Calculated properties

Compound; Space group; Case; Theory; Remark; Highest phonon wavenumber at q = 0 (without LO–TO splitting) [cm^-1]; observed
hexagonal Sb2Te; P-3m1; -0.8% uniaxial strain along [1-100]; r2SCAN+D3(BJ); without LO-TO splitting; 177; Sb2Te (P-3m1): highest zone-centre phonon 162 cm⁻¹ (film, Raman at room temperature)
rhombohedral Br6 In2 K1 La1; R3, #146; -; GGA-PBEsol; without LO-TO splitting; 155; -
hexagonal Ag1 P1 Sr1; P-6m2, #187; -; GGA-PBEsol; without LO-TO splitting; 254; -
trigonal C3 Ta2 Ti3 V1; P3m1, #156; -; GGA-PBEsol; without LO-TO splitting; 668; -
trigonal Ge1 Sn2 Zr3; P3m1, #156; -; GGA-PBEsol; without LO-TO splitting; 237; -
tetragonal Ba2 Pd1; I4/mmm, #139; -; GGA-PBEsol; without LO-TO splitting; 102; -
cubic La3 O1 Y1; Pm-3m, #221; at 2 GPa; r²SCAN; without LO-TO splitting; 288; -
WSCl4; P-1; at 2 GPa; HSE06+D3(BJ); without LO-TO splitting; 597; -
orthorhombic Ba1 Ca1 F4; Cmcm, #63; -; GGA-PBEsol; without LO-TO splitting; 517; -
tetragonal N1 Ti1 Y1; P4/nmm, #129; -; GGA-PBEsol; without LO-TO splitting; 526; -
InGa3As2Sb2; Amm2; at 2 GPa; r²SCAN; without LO-TO splitting; 240; -
monoclinic As2 W1; C2/m, #12; +3% uniaxial strain along [010]; HSE; without LO-TO splitting; 312; -
trigonal Bi2 Cl2 S1 Te1; P3m1, #156; -1% uniaxial strain along [0001]; r2SCAN+D3(BJ); without LO-TO splitting; 249; -
CuC2NH2Br; P-1; -; HSE06+D3(BJ); without LO-TO splitting; 3225; -
trigonal Ba3 O1 S2; P-3m1, #164; +2.4% uniaxial strain along [1-100], other dimensions held; r²SCAN; without LO-TO splitting; 293; -
trigonal Cu1 La1 Mg1 P2; P3m1, #156; -; GGA-PBEsol; without LO-TO splitting; 377; -